Simulation summary

Formula & Space group & System & Functional & Remark & Highest Γ-point phonon frequency [cm^-1] & observed \\
\hline
double perovskite Ba2FeMoO6 & Fm-3m & - & PBE & without LO-TO splitting & 672 & - \\
RuBi$_{2}$ & Pnnm, orthorhombic & - & rev-vdW-DF2 & without LO-TO splitting & 196 & - \\
Sc$_{8}$P$_{3}$I$_{3}$ & C2/m, monoclinic & - & PBE & without LO-TO splitting & 317 & - \\
Ce$_{3}$SnO$_{8}$ & C2/m, monoclinic & - & PBEsol & without LO-TO splitting & 553 & - \\
CsTiOSe & Pmm2, orthorhombic & - & MACE-MPA-0 (machine-learned potential) & doubtful: it relaxed to a cell whose proportions differ from the given one's by over 8%; without LO-TO splitting & 347 & - \\
WTe$_{2}$ & - & freestanding sheet & MACE-MPA-0 (machine-learned potential) & without LO-TO splitting & 234 & - \\
hexagonal-diamond Ge & P6$_{3}$/mmc, hexagonal & -0.5% uniaxial strain along [11-20] & revPBE & without LO-TO splitting & 276 & unstrained Ge (4-layer polytype, P63/mmc): highest zone-centre phonon = 299 cm⁻¹ (powder, Raman) \\
CdInGaS$_{4}$ & P222, orthorhombic & - & MACE-MPA-0 (machine-learned potential) & without LO-TO splitting & 308 & - \\